Computed values

compound & space group & system & functional & remark & result \\
\hline
MgAl3SnN5 & I-4 & - & HSE06 & - & calculated least direct gap 3.41 eV \\
CaMg$_{7}$O$_{8}$ & Fm-3m & - & an estimate of Ce³⁺'s light (PBEsol ΔSCF and a learned potential's force constants, scaled to measurement) & - & estimated energy of Ce³⁺'s 5d-4f emission 2.83 eV \\
CaTh$_{4}$N$_{4}$ & P2/m & - & r²SCAN & - & bulk modulus 118 GPa \\
Pt4Cu3Au12 & R3 & - & r²SCAN & - & bulk modulus 174 GPa \\
YSnNbO$_{6}$ & P2$_{1}$/c & - & r²SCAN & - & formation energy -2.9 eV per atom \\
LiMgCd3InO6 & C2/c & - & r²SCAN & - & magnetic moment 0.0 μB per atom \\
Ba$_{16}$CuAl$_{6}$NbSb$_{8}$S$_{40}$ & P1 & - & DD-r2SCANH with spin-orbit coupling & - & calculated band gap 1.8 eV \\
V$_{14}$N$_{15}$ & P-6m2 & - & PBEsol & - & mean surface energy of the equilibrium shape 2.03 J/m²; share of the equilibrium shape on its main form of face 57 %; flatness of the equilibrium shape 2.39; elongation of the equilibrium shape 1; sphericity of the equilibrium shape 0.76; formation energy of a 5 nm particle -1.112 eV per atom \\
Li$_{2}$As$_{7}$Te$_{12}$ & Cm & - & r²SCAN & - & density 5.75 g/cm³; states at Fermi level 0.308 per eV per atom \\
(110) Ir$_{4}$Ga$_{3}$Al surface & Im-3m & - & r²SCAN & - & surface energy 1.3 J/m² \\
Ba$_{4}$Cu$_{3}$O$_{6}$(O$_{2}$) & Cmcm & - & r2SCAN+U+rVV10 & - & volume 16 Å³ per atom \\
Be$_{7}$C$_{2}$N$_{2}$ & Pmma & - & r²SCAN & - & volume 7 Å³ per atom \\
Cu2SiSe3 & Cc & (010) surface & r²SCAN & - & surface energy 0.4 J/m² \\
AgCd$_{30}$CmTe$_{24}$S$_{8}$ & Cm & - & r2SCAN+rVV10 & - & formation energy -0.6 eV per atom \\
Gd$_{16}$MnSi$_{7}$O$_{40}$ & P1 & - & r²SCAN & the magnetic order is undecided & magnetisation 0.43 T \\
BiHgO$_{2}$Cl & C2/c & - & r2SCAN+D4 & - & density 8.09 g/cm³; energy above competing phases 40 meV/atom \\
Zn2(NH2)F3 & P21 & (102) surface & r²SCAN & - & surface energy 0.3 J/m² \\
MoNi$_{3}$ & Pmmn & - & r²SCAN & - & magnetic moment 0.0 μB per atom \\
PdPt3Sn4 & P-3m1 & - & r²SCAN & - & density 11.95 g/cm³; energy above competing phases 0 meV/atom; cohesive energy 4.85 eV/atom; states at Fermi level 0.37 per eV per atom \\
La$_{2}$O$_{2}$(O$_{2}$) & C2/m & (001) facet & r²SCAN & - & surface energy 0.8 J/m² \\
Ni$_{9}$Be$_{2}$Ge$_{4}$ & I-42m & interstitial carbon (C$_{i}$) & r²SCAN & - & binding energy of one added C atom -2.59 eV; volume that one added C atom takes up 11.0 Å³; change of the cell's net moment with one C atom added 0.00 μB \\
Na3SbO & P-1 & - & HSE06 & - & calculated band gap 1.1 eV \\
GdZr$_{6}$WO$_{16}$ & I422 & - & r²SCAN & - & formation energy -3.5 eV per atom \\
ScAl$_{2}$BO$_{6}$ & Pnma & - & r²SCAN & - & magnetic moment 0.0 μB per atom \\